Computed values

Task: estimate the PBE result for potassium palladium(II) chloride (K₂PdCl₄) in P4/mmm.
Answer: calculated minimum direct band gap 1.53 eV
As measured, it has an optical gap of 1.83 eV (single crystal, 8 K, optical absorption).

Task: estimate the r2SCAN result for double perovskite Ca₂MgTeO₆.
Answer: mass density 4.67 g/cm3, energy above the lowest-energy combination of other phases -24 meV/atom and cohesive energy per atom 5.07 eV/atom

Q: What does r2SCAN+U give for GaCrO₃ in R3̄?
A: The mass density is 5.81 g/cm3 and the energy above the lowest-energy combination of other phases is 13 meV/atom.

Task: estimate the r2SCAN result for ordered HfTe₀.₅S₁.₅ in P3m1.
Answer: lowest plasma frequency ωp along any direction 0.02 eV, free-carrier plasma frequency along the direction where it is highest 2.36 eV, root-mean-square band velocity at EF 5.30 10⁵ m/s, ρλ 84.4 10⁻¹⁶ Ω m², ρ0λ along the optimal transport axis 56.3 10⁻¹⁶ Ω m² and degree of current spin polarization (negative when minority-spin dominated) 0.0 %

Task: estimate the r2SCAN+rVV10 result for BaLa₂S₆ in Pmn2₁.
Answer: magnetic moment per atom 0.00 μB per atom

Q: What does r2SCAN give for Au₃Zn in Pmmn?
A: The mass density is 16.37 g/cm3, the energy above the lowest-energy combination of other phases is 26 meV/atom, the cohesive energy per atom is 3.06 eV/atom and the DOS at the Fermi level is 0.26 per eV per atom.

Task: estimate the r2SCAN+rVV10 result for silicon monophosphide (SiP) in P6₃/mmc.
Answer: calculated minimum direct band gap 1.85 eV
In experiments on SiP (Cmc21), the band gap is 1.71 eV.

Task: estimate the r2SCAN+U result for LiMn₃O₂F₃ in C2.
Answer: magnetic moment per atom 0.00 μB per atom